Computed values

1. CoCuPtAl2 (Pmm2), m/n superlattice, m = 1, n = 1: PET-OMat-S (machine-learned potential) incompressibility 148 GPa
2. VPt (P4/mmm): LAK V/N 14.4 A^3/atom [experiment: volume = 14.08 Å³/atom (diffraction)]
3. ordered GaAs0.5P0.5 (Pca21), m/n superlattice, m = 2, n = 2: r2SCAN-L electron effective mass 0.18 mₑ
4. TmPtSb (F-43m): PBEsol lattice parameter along the a axis 6.522 Å, ρ 11.63 g/cm^3, mean nearest-neighbour (NN) spacing 2.824 Å, average nearest-neighbor distance around Pt (CN = 8) 2.824 Å
5. ordered Sc0.5In0.5N (P-4m2), m/n superlattice, m = 1, n = 1: r²SCAN θD from the mean sound velocity 411.3 K
6. ordered Mg0.25Cd0.25Zn0.5Se (Pmm2): GLLB-SC theoretical bandgap energy 2.37 eV
7. Sr3MgSe2S2 (P4mm), m/n superlattice, m = 4, n = 4: SCAN+rVV10 hole effective mass (harmonic mean over directions) 0.592 mₑ
8. Ti3Ag (Pm-3n): r²SCAN V/N 16.8 A^3/atom [experiment: Ti3Ag (P4/mmm): volume = 17.31 Å³/atom (diffraction)]
9. ordered PdAl0.5Ga0.5 (P4/mmm), m/n superlattice, m = 2, n = 2: PET-OMat-S (machine-learned potential) formation enthalpy -0.71 eV atom⁻¹
10. ordered Li2Si0.5Ge0.5Te3 (Pmm2), m/n superlattice, m = 1, n = 1: PBEsol V/N 29.2 A^3/atom
11. NiPtZn6 (P4/nmm), m/n superlattice, m = 2, n = 2: PBEsol formation enthalpy -0.28 eV atom⁻¹
12. Tl2Ag2SeS (P4mm), 1 + 1 superlattice: HSE06 median of the energy distribution of optical transitions 4.099 eV